First-principles data

1. ordered Si0.5Ge0.5 [No. 6], -1% [001] uniaxial strain: PBEsol lattice constant a 6.792 Å, lattice constant b 3.945 Å, lattice constant c 6.731 Å, density 3.922 g/cm³, mean distance to the nearest neighbour 2.380 Å, shortest distance from Si to its first shell of neighbours 2.358 Å
2. H3AlO3 [No. 19]: PBE lattice constant a 5.127 Å, lattice constant b 5.165 Å, lattice constant c 7.305 Å, density 2.678 g/cm³, mean distance to the nearest neighbour 1.134 Å; vs measured: a = 5.063 Å (neutron diffraction, on the paper's own axes); H3AlO3 (phase not stated): density = 2.4 g/cm³ (288 to 298 K)
3. MnCo2GaC [No. 123]: PBE lattice constant a 3.770 Å, lattice constant c 3.767 Å
4. Sn4C9Si3 [No. 156]: rVV10 lattice constant a 2.991 Å, lattice constant c 27.55 Å, density 5.190 g/cm³, mean distance to the nearest neighbour 1.882 Å, shortest distance from Si to its first shell of neighbours 1.841 Å, longest distance from Si to its first shell of neighbours 1.961 Å
5. MgHg4Te5 [I-4m2]: PBEsol lattice constant a 4.620 Å, lattice constant c 32.22 Å, density 7.074 g/cm³, mean distance to the nearest neighbour 2.812 Å
6. ordered Sc0.25In0.5Ga0.25N [No. 156], 5 GPa: PBE lattice constant a 3.436 Å, lattice constant c 11.07 Å, density 5.871 g/cm³, mean distance to the nearest neighbour 2.053 Å, shortest distance from Ga to its first shell of neighbours 1.935 Å, longest distance from Ga to its first shell of neighbours 2.058 Å
7. AuInSeTe [No. 156], 4 GPa: PBE lattice constant a 4.372 Å, lattice constant c 7.056 Å, density 7.370 g/cm³, mean distance to the nearest neighbour 2.623 Å, shortest distance from Te to its first shell of neighbours 2.852 Å, longest distance from Te to its first shell of neighbours 2.902 Å
8. fcc Au, 8 GPa: PBEsol lattice constant a 4.027 Å, density 20.03 g/cm³, mean distance to the nearest neighbour 2.848 Å, shortest distance from Au to its first shell of neighbours 2.848 Å, longest distance from Au to its first shell of neighbours 2.848 Å, change in volume -3.957 %; vs measured: Au (Fm-3m) at ambient pressure: a = 4.079 Å (298 K); Au (native gold, Fm-3m) at ambient pressure: density = 19.3 g/cm³
9. La2YAl3O9 [P4/mmm], +1.5% biaxial strain in the (001) plane: r²SCAN lattice constant a 3.809 Å, lattice constant c 11.14 Å, density 6.077 g/cm³, mean distance to the nearest neighbour 2.031 Å, shortest distance from Y to its first shell of neighbours 2.613 Å, longest distance from Y to its first shell of neighbours 2.693 Å
10. C54 TiSi2, -3% [001] uniaxial strain: PBE lattice constant a 4.846 Å, lattice constant b 8.281 Å, lattice constant c 8.300 Å, density 4.149 g/cm³, mean distance to the nearest neighbour 2.495 Å, shortest distance from Si to its first shell of neighbours 2.489 Å; vs measured: TiSi2 (Fddd): a = 4.8, b = 8.268, c = 8.552 Å (diffraction, on the paper's own axes); unstrained TiSi2 (Fddd): density = 4.07 g/cm³
11. YAlO3 [R-3c], +2.25% biaxial strain in the (0001) plane: PBEsol lattice constant a 5.375 Å, lattice constant c 12.46 Å, density 5.238 g/cm³, mean distance to the nearest neighbour 1.984 Å, shortest distance from Al to its first shell of neighbours 1.916 Å, longest distance from Al to its first shell of neighbours 1.916 Å; vs measured: YAlO3 (orthorhombic, Pnma): density = 5.35 g/cm³ (single crystal, undoped)
12. Sc2PBr [P4/mmm], at 4 GPa: PBEsol lattice constant a 4.642 Å, lattice constant c 3.212 Å, density 4.818 g/cm³, mean distance to the nearest neighbour 2.822 Å, shortest distance from Sc to its first shell of neighbours 2.822 Å, longest distance from Sc to its first shell of neighbours 2.822 Å
13. CdSn2O5 [No. 63], (001) in-plane biaxial strain of -4.5%: PBE lattice constant a 3.800 Å, lattice constant b 10.37 Å, lattice constant c 11.34 Å, density 6.389 g/cm³, mean distance to the nearest neighbour 2.028 Å, shortest distance from Cd to its first shell of neighbours 2.137 Å
14. ordered HfTe0.5Se0.5S, 2D slab: r²SCAN lattice constant a 6.495 Å, lattice constant b 11.29 Å, mean distance to the nearest neighbour 2.613 Å, height between the outermost atoms 3.765 Å, shortest distance from Se to its first shell of neighbours 2.656 Å, longest distance from Se to its first shell of neighbours 2.681 Å
15. Pb4SnSe5 [R-3m], +0.5% biaxial strain in the (0001) plane: PBEsol lattice constant a 4.314 Å, lattice constant c 52.33 Å, density 7.928 g/cm³, mean distance to the nearest neighbour 3.034 Å, shortest distance from Se to its first shell of neighbours 2.994 Å, longest distance from Se to its first shell of neighbours 3.057 Å
16. ordered Hg0.5Zn0.5Se0.5Te0.5 [No. 160]: PBE lattice constant a 4.377 Å, lattice constant c 21.74 Å, density 6.525 g/cm³, mean distance to the nearest neighbour 2.645 Å
17. RuWO5 [No. 38], (100) in-plane biaxial strain of +1.5%: PBEsol lattice constant a 3.721 Å, lattice constant b 3.963 Å, lattice constant c 12.46 Å, density 6.595 g/cm³, mean distance to the nearest neighbour 1.889 Å, shortest distance from O to its first shell of neighbours 1.800 Å
18. VTaNbC3 [No. 156]: PBEsol lattice constant a 3.086 Å, lattice constant c 7.476 Å, density 9.720 g/cm³, mean distance to the nearest neighbour 2.156 Å
19. ordered InGa0.5Al0.5O3 [No. 146]: PBE lattice constant a 5.290 Å, lattice constant c 13.94 Å, density 6.226 g/cm³, mean distance to the nearest neighbour 1.996 Å
20. GeSi2O6 [No. 5], (001) in-plane biaxial strain of +2%: PBEsol lattice constant a 8.830 Å, lattice constant b 5.020 Å, lattice constant c 5.481 Å, density 3.073 g/cm³, mean distance to the nearest neighbour 1.650 Å, shortest distance from O to its first shell of neighbours 1.633 Å
21. BiSb [No. 13], (001) in-plane biaxial strain of +1%: PBEsol lattice constant a 4.596 Å, lattice constant b 8.958 Å, lattice constant c 7.673 Å, density 8.326 g/cm³, mean distance to the nearest neighbour 2.971 Å, shortest distance from Sb to its first shell of neighbours 2.933 Å; vs measured: unstrained BiSb (R-3m): density = 8.392 g/cm³ (284.15 K, specific gravity of Bi-Sb alloy)
22. B4NP2As [No. 38], 8 GPa: PBEsol lattice constant a 3.065 Å, lattice constant b 6.158 Å, lattice constant c 8.658 Å, density 3.945 g/cm³, mean distance to the nearest neighbour 1.768 Å
23. CuPt-ordered In0.5Ga0.5P, (0001) in-plane biaxial strain of -0.75%: PBE lattice constant a 4.023 Å, lattice constant c 20.00 Å, density 4.381 g/cm³, mean distance to the nearest neighbour 2.427 Å, shortest distance from In to its first shell of neighbours 2.516 Å, longest distance from In to its first shell of neighbours 2.574 Å
24. NbMoSe4 [P-6m2], +1.5% biaxial strain in the (0001) plane: rev-vdW-DF2 lattice constant a 3.427 Å, lattice constant c 12.84 Å, density 6.415 g/cm³, mean distance to the nearest neighbour 2.583 Å, shortest distance from Nb to its first shell of neighbours 2.602 Å, longest distance from Nb to its first shell of neighbours 2.602 Å
25. ordered In0.5Sc0.5N [No. 156], P3m1-ordered, unlike-pair fraction 25%: LDA lattice constant a 3.560 Å, lattice constant c 10.29 Å, density 5.523 g/cm³, mean distance to the nearest neighbour 2.089 Å
26. SnSi7 [R3m], -1% biaxial strain in the (0001) plane: PBE lattice constant a 3.924 Å, lattice constant c 39.21 Å, density 3.003 g/cm³, mean distance to the nearest neighbour 2.385 Å, shortest distance from Si to its first shell of neighbours 2.349 Å, longest distance from Si to its first shell of neighbours 2.612 Å
27. tetragonal BiOI [P4/nmm], +1.6% biaxial strain in the (001) plane: PBE+D3(BJ) lattice constant a 4.065 Å, lattice constant c 8.952 Å, density 7.899 g/cm³, mean distance to the nearest neighbour 2.708 Å, shortest distance from I to its first shell of neighbours 3.389 Å, longest distance from I to its first shell of neighbours 4.224 Å; vs measured: unstrained BiOI (PbFCl type, P4/nmm): a = 3.985, c = 9.129 Å; unstrained BiOI (tetragonal, P4/nmm): density = 7.92 g/cm³ (298 K)
28. ordered SnS0.6Se1.4 [No. 156]: r2SCAN+D3(BJ) lattice constant a 3.776 Å, lattice constant c 30.68 Å, density 5.446 g/cm³, mean distance to the nearest neighbour 2.661 Å, shortest distance from S to its first shell of neighbours 2.606 Å, longest distance from S to its first shell of neighbours 2.608 Å
29. PbGe [No. 216], -1.6% [111] uniaxial strain: PBEsol lattice constant a 6.290 Å, density 7.470 g/cm³, mean distance to the nearest neighbour 2.712 Å, shortest distance from Ge to its first shell of neighbours 2.712 Å, longest distance from Ge to its first shell of neighbours 2.728 Å, mean transverse strain 0.351 %
30. ordered In0.25Ga0.75Se0.75S0.25 [No. 156], (0001) in-plane biaxial strain of -2.4%: PBE+D3(BJ) lattice constant a 3.703 Å, lattice constant c 16.24 Å, density 5.108 g/cm³, mean distance to the nearest neighbour 2.463 Å, shortest distance from Ga to its first shell of neighbours 2.440 Å, longest distance from Ga to its first shell of neighbours 2.619 Å
31. Ag5In4Sn [No. 8], (010) in-plane biaxial strain of -2%: r²SCAN lattice constant a 19.05 Å, lattice constant b 3.185 Å, lattice constant c 7.053 Å, density 8.678 g/cm³, mean distance to the nearest neighbour 2.870 Å, shortest distance from In to its first shell of neighbours 2.843 Å
32. TaVSe5 [No. 6], 6 GPa: PBE+D3(BJ) lattice constant a 6.110 Å, lattice constant b 3.258 Å, lattice constant c 7.324 Å, density 7.329 g/cm³, mean distance to the nearest neighbour 2.396 Å, shortest distance from Ta to its first shell of neighbours 2.439 Å